First-principles data

When Sr2ZnMoO6 (I4/m) is measured, the volume is 12.46 Å³/atom (diffraction).
Q: What does PET-OMat-S (machine-learned potential) give for cubic Sr$_2$ZnMoO$_6$?
A: The volume per atom is 13 Å³/atom.

As measured, unstrained WO3 (P21/c) has a volume of 13.24 Å³/atom (diffraction).
Q: What does PBE give for γ-WO$_3$ (uniaxially strained by +2% along [100])?
A: The volume per atom is 14 Å³/atom.